Calculated properties

RPBE predicts that spinel CdCr2O4 [Fd-3m] has a calculated band gap of 1.4 eV. rVV10 predicts that θ-CuAl2 [I4/mcm] has a formation energy of -0.1 eV/atom. Experimentally, it has a formation enthalpy of -9.75 kcal/mol, or -0.141 eV/atom (298 K). AM05 predicts that hexagonal Mn<sub>5</sub>Si<sub>3</sub> [P6<sub>3</sub>/mcm, No. 193] has a net magnetic moment of 0.0 μB/atom. optB88-vdW gives NiSO<sub>4</sub>·H<sub>2</sub>O [C2/c, No. 15] a spin moment of Ni of 1.59 μB. r2SCAN0 gives scheelite-type BaWO4 [I41/a] a highest phonon at Γ with LO-TO splitting of 978 cm⁻¹. revPBE predicts that Laves phase Bi<sub>2</sub>Cs [Fd-3m, No. 227] has a formation energy of -0.3 eV/atom. PBE+D3 predicts that YCl<sub>3</sub> [C2/m, No. 12] has a formation energy of -2.4 eV/atom. Measurements on it find a formation enthalpy of -234.8 kcal/mol (298 K, solution calorimetry). HSE06+D3 gives chalcopyrite ZnGeAs<sub>2</sub> [I-42d, No. 122] a volume of 22 Å³/atom. In the lab, it shows a volume of 22.40 Å³/atom (diffraction). revTPSS gives YbPO<sub>4</sub> [I4<sub>1</sub>/amd, No. 141] a formation energy of -2.8 eV/atom. In experiments on it, the formation enthalpy is -1937 kJ/mol (powder, 298 K, oxide-melt drop solution calorimetry). r2SCAN+rVV10 gives Lu<sub>5</sub>Ge<sub>3</sub> [P6<sub>3</sub>/mcm, No. 193] a formation energy of -0.9 eV/atom. Measurements on Lu5Ge3 (P63/mcm) find a formation enthalpy of -745 kJ/mol (give or take 0.023, at 298 K). r2SCAN, with HSE06's ε∞ predicts that ZnCr2O4 [Fd-3m] has a static dielectric constant of 9. rev-vdW-DF2 gives LiI [Fm-3m] an elastic constant C33 of 39.7 GPa, an elastic constant C44 of 15.5 GPa and an elastic constant C66 of 15.5 GPa. Experimentally, it has a C44 of 14.2 GPa (at room temperature). HSEsol gives Mo<sub>3</sub>Sb<sub>7</sub> [Im-3m, No. 229] a Debye temperature of 315 K. In the lab, it shows a Debye temperature of 283 K (polycrystal, calorimetric, relaxation calorimetry). vdW-DF-cx predicts that rock-salt RbI has a formation energy of -1.5 eV/atom. As measured, it has a formation enthalpy of -330 kJ/mol (298 K, thermochemical table). SCAN gives VLaI<sub>5</sub>O<sub>16</sub> [P2<sub>1</sub>/c, No. 14] a volume of 15 Å³/atom. In experiments on it, the volume is 15.52 Å³/atom (293 K, diffraction). revTPSS predicts that MnHoO<sub>3</sub> [P6<sub>3</sub>cm, No. 185] (remark: 4f moments left out) has a net magnetic moment of 0.3 μB/atom. HLE17 gives δ-CsPbI3 [Pnma] (on the r2SCAN+rVV10 structure) a calculated least direct gap of 3.21 eV. B3LYP predicts that B1 LiH has a static dielectric constant of 16. Measurements on it find a static permittivity of 12.9. PET-OMAD, harmonic, on a structure that the potential relaxed and DFT didn't gives WTe2 [Pmn21] (remark: without LO-TO splitting) a highest zone-center phonon frequency of 231 cm-1. BLYP gives pyrite-type SiP<sub>2</sub> [Pa-3, No. 205] a formation energy of 0.1 eV/atom. BLYP predicts that CsSCN [Pnma, No. 62] (remark: it relaxed far from the starting structure) has a lattice constant a of 8.547 Å, a lattice constant b of 7.484 Å and a lattice constant c of 8.916 Å. In experiments on it, a = 7.978, b = 6.332, c = 8.332 Å (diffraction, on the paper's own axes). rVV10 predicts that In<sub>3</sub>AgK<sub>2</sub>Se<sub>6</sub> [C2/c, No. 15] has a calculated least direct gap of 0.82 eV. r2SCANh gives triclinic WCuO<sub>4</sub> [P-1, No. 2] an elastic constant C33 of 204 GPa, an elastic constant C44 of 81.6 GPa and an elastic constant C66 of 76.7 GPa. PBE0 gives ottemannite Sn<sub>2</sub>S<sub>3</sub> a lattice constant a of 9.223 Å, a lattice constant b of 3.742 Å and a lattice constant c of 14.625 Å. Measurements on it find a = 8.864, b = 3.747, c = 14.02 Å (diffraction, on the paper's own axes).